DFT results

Compound, Symmetry, Case, Functional, Remark, Result, expt.
CoMg3Zn5, P-62m, -, PET-OMat-S (machine-learned potential), -, C44 35.11 GPa; highest Gamma-point phonon wavenumber of the calculated cell 247.0 cm^-1; alloy formation enthalpy from the P-62m parent compounds CoZn8 and CoMg8 -96.86 meV/atom; Poisson's ratio from the Hill-averaged bulk and shear moduli 0.289; isotropic aggregate V_P 4.469 km/s; shear sound speed (polycrystalline) 2.436 km/s, -
PtAgCu6, P4/mmm, -, r²SCAN, -, N(E) within ~0.4 eV of E_F 0.267 states/eV per atom, -
TaW4, I4/m, "neutral v_W center, 25-atom simulation cell", PBEsol, -, N(E) within ~0.4 eV of E_F 0.548 states/eV per atom, -
Sr4N2HBr, R-3m, -, r²SCAN, -, lattice parameter along the a axis 3.873 angstrom; unit-cell edge length c 40.91 angstrom, -
Au3Ag7, C2/m, "(100) surface, 14.4 Å film", HSE06, -, N(E) within ~0.2 eV of E_F 0.264 states/eV per atom, -
BaCu2O2, I41/amd, "Pb substituting for Cu, 1 in 12", mBEEF, doubtful: it includes the strain energy of another functional's geometry, ΔE_sub 1.1 eV, -
Pt3Si, C2/m, -, LDA, -, N(E) within ~0.4 eV of E_F 0.335 states/eV per atom, -
Cs3KAu2P2, Pm, "neutral v_P center (site 1 of 2), 32-atom supercell, elemental reference states", HSE06, doubtful: it includes the strain energy of another functional's geometry, energy of formation 2.9 eV, -
Ir4CoAl5, P4/mmm, "(110) surface, 4.2 Å film", HSE06, -, E_vac − E_F 4.9 eV, -
TaAl, P63/mmc, -, HSE06, -, N(E) within ~0.4 eV of E_F 0.324 states/eV per atom, -
Sr2MoAlO6, Fm-3m, "Nb_Mo center, on 1 of 4 sublattice sites", HSE06, -, net spin magnetisation per cell 3 μ_B; largest on-site spin moment 0.792 μ_B, -
GeO (germanium(II) oxide), Imm2, "2D sheet, thickness of 4 layers", rVV10, -, ionization potential 5.5 eV, -
Sr2SnS3, C2/c, -, B3PW91, -, strong-absorption onset (α = 10 μm⁻¹) 3.125 eV; reflectance at 589 nm 21.43 %; n(589 nm) 2.724; optical extinction coefficient at a wavelength of 589 nm 0.000; n(193 nm) 1.670; optical extinction coefficient at a wavelength of 193 nm 1.755, -
Sc6RuTe2, P-62m, -, r2SCAN+rVV10, -, N(E) within ~0.4 eV of E_F 0.897 states/eV per atom, -
Y5Sn3, P63/mcm, "Sr_Y center (15-fold site), on 1 of 20 sublattice sites", PBEsol, -, N(E) within ~0.4 eV of E_F 0.714 states/eV per atom, -
Pt2PdB, Cmcm, -, r²SCAN, -, cell volume per atom 13 Å³/atom, -
Zr5NbC6(010) surface, C2/m, 9.8 Å slab, optPBE-vdW, -, computed energy gap 0.0 eV, -
Zr2PdAl3, P63/mmc, -, r²SCAN, -, N(E) within ~0.4 eV of E_F 0.807 states/eV per atom, -
AuSn2Sb, R3m, -, BEEF-vdW, -, N(E) within ~0.2 eV of E_F 0.511 states/eV per atom; mean Fermi velocity ⟨v_F⟩ 8.306 10⁵ m/s, -
RbCl3, R-3m, "Se_Cl center (4-fold site), on 1 of 24 sublattice sites", r²SCAN, -, net spin magnetisation per cell 1 μ_B; largest on-site spin moment 0.366 μ_B, -
beta-silicon nitride, -, -, HSE06+BSE, -, exciton binding energy (lowest direct state) 0.561 eV; BSE refractive index at 589 nm 2.043, "refractive index 2.05 (β, at 589 nm, least principal value, depends strongly on additives or impurities); Si3N4 (γ, spinel, Fd-3m): exciton binding energy 0.65 eV (approximate)"
WPO4F, C2/c, -, PBEsol, "doubtful: the cells may be in different spin or electronic states, so their differences needn't come from the stated change", lattice parameter along the a axis 7.002 angstrom; b-axis length 7.990 angstrom; unit-cell edge length c 7.459 angstrom; angle between the a and c axes of the conventional cell 116.8 deg, -
Ru6CoCuAl8, P4/mmm, "neutral Co_Ru center (site 3 of 4), 32-atom simulation cell", N12, -, N(E) within ~0.4 eV of E_F 0.575 states/eV per atom, -
perovskite calcium titanium oxide, Pnma, -, BEEF-vdW, -, cell volume per atom 12 Å³/atom, volume 11.18 Å³/atom (diffraction)